DFT results

We ran HSE on calcium tin sulfide (CaSn2S3) (P-3m1, trigonal) (under 3 GPa pressure) and found that its mean atomic volume is 23 Å3/atom. We ran r²SCAN on yttrium titanium germanide (YTi2Ge4) (Immm, orthorhombic) and found that its mean atomic volume is 19 Å3/atom. We ran rev-vdW-DF2 on cadmium oxide (CdO) (Fm-3m, cubic) ((001) plane strained biaxially by +2%) and found that its mean atomic volume is 14 Å3/atom. Measurements on unstrained CdO (Fm-3m) find a volume of 12.95 Å³/atom (diffraction). When Ca3Ag2Al (P4/mmm) is calculated with revTPSS, the calculated band gap is 0.0 eV. When Cs2La2TeSe3 (P3m1, trigonal) is calculated with WC, the calculated lowest direct bandgap is 1.972 eV. When Zn2Cd2SSeTe2 (Amm2) is calculated with HSE06@PBE, the calculated band gap is 1.3 eV. When TaFeNi2 (P4/mmm) is calculated with MS1, the magnetization M is 0.2 μB/atom. When Al6BAs7 (R3m) is calculated with PET-OMat-S (machine-learned potential), the GH is 41.03 GPa, the Hill Young's modulus EH is 103.3 GPa, the elastic stiffness constant C11 is 127.6 GPa, the elastic stiffness constant C12 is 44.68 GPa, the elastic stiffness constant C13 is 35.99 GPa and the elastic stiffness constant C33 is 153.8 GPa. We ran MS-PBEl on praseodymium silver oxide (PrAg7O12) (Im-3, cubic) and found that its electronic DOS in a window of about ±0.4 eV centered on the Fermi energy is 0.301 states/eV per atom. We ran r2SCAN+D3(BJ) on Ti2Sn3S2Se8 (P3m1) (remark: doubtful: the gap is so narrow that the bands may be inverted) and found that its me* is 0.84 mₑ. We ran r²SCAN on uranium cobalt phosphide (UCoP2) (P4/nmm, tetragonal) (uniaxially strained by +1% along [001]) and found that its magnetization M is 0.7 μB/atom. When hafnium oxide (HfO3) (Cmcm, orthorhombic) is calculated with optB88-vdW (remark: doubtful), the hole effective mass (harmonic mean over directions) is 3.140 mₑ. We ran r²SCAN on silver cadmium tin telluride (Ag2CdSnTe4) (I-42m, tetragonal) (+2% uniaxial deformation along [001], cell otherwise fixed) and found that its mean nearest-neighbour (NN) spacing is 2.812 Å, its shortest Ag nearest-neighbour distance is 2.800 Å and its longest Ag bond length in the first coordination shell is 2.800 Å. We ran LDA+SOC on intermetallic HgFe (P4/mmm, tetragonal) (using the PtFe cell parameters) and found that its electronic DOS in a window of about ±0.4 eV centered on the Fermi energy is 1.753 states/eV per atom, its maximum atom-resolved spin moment is 1.810 μ_B and its maximum absolute m_orb over all atomic sites is 0.029 μ_B. We ran MACE-MPA-0 (machine-learned potential) on MnPd5P (P4/mmm) and found that its K0 is 151 GPa. We ran PBE0 on GeI3 (R-3, rhombohedral) and found that its calculated band gap is 3.6 eV.